Simulation summary

We ran DD-r2SCANH on monoclinic ordered In$_{0.5}$Ga$_{0.5}$BiS in Cm and found that its calculated E$_g$ is 1.05 eV. We ran HSE06 on hexagonal LiO in P63/mmc (+4.5% shear strain between [0001] and [11-20]) and found that its calculated E$_g$ is 4.34 eV. Measurements on unstrained LiO (P63/mmc) find an optical gap of 3.0 eV (powder, 295 K, UV/Vis diffuse reflectance). We ran M08-SO on rhombohedral MgMnC$_2$O$_6$ in R$\bar{3}$ (-0.5% biaxial strain in the (10-10) plane) and found that its calculated E$_g$ is 9.18 eV. We ran r2SCAN on monoclinic Ta$_6$C$_5$ in C2/m (+1% biaxial strain in the (001) plane) and found that its calculated E$_g$ is 0.00 eV. We ran LDA on MgVGe in P4/nmm (at 6 GPa) and found that its calculated E$_g$ is 0.00 eV. We ran HSE06 on tetragonal BaZrAg in P4/nmm and found that its calculated E$_g$ is 0.00 eV. We ran PBEsol on orthorhombic Ta$_3$V$_2$ in Fmmm and found that its calculated E$_g$ is 0.00 eV. When In2Al3N5 in R-3m (at 2.5 GPa) is calculated with HSE06, the calculated E$_g$ is 3.64 eV.